Zr2SeS2 (C2/m); r2SCAN, from the optical spectrum; Drude plasma frequency: 4.06 eV
Ba2CdSe3 (Pnma); r2SCAN+rVV10; cell volume per atom: 31.0 Å³ per atom [measured: volume = 30.79 Å³/atom (diffraction)]
LaH2Se2Cl (P21/m); HSE; calculated Eg: 3.06 eV
CoO2H (R-3m); r2SCAN+U; formation enthalpy: -1.19 eV per atom
KSrAs (P-6m2); HSE; calculated Eg: 0.19 eV
Li2PtSe3 (C2/m); HSE; calculated Eg: 1.31 eV
nickel chromate (Cmcm); r2SCAN+rVV10; density ρ: 4.35 g/cm³; energy above the lowest-energy combination of other phases: -90 meV atom⁻¹; energy of cohesion: 5.03 eV per atom
SrPdSi3 (I4mm); isotropic Eliashberg theory in r2SCAN; superconducting transition temperature from isotropic Eliashberg theory: 2.8 K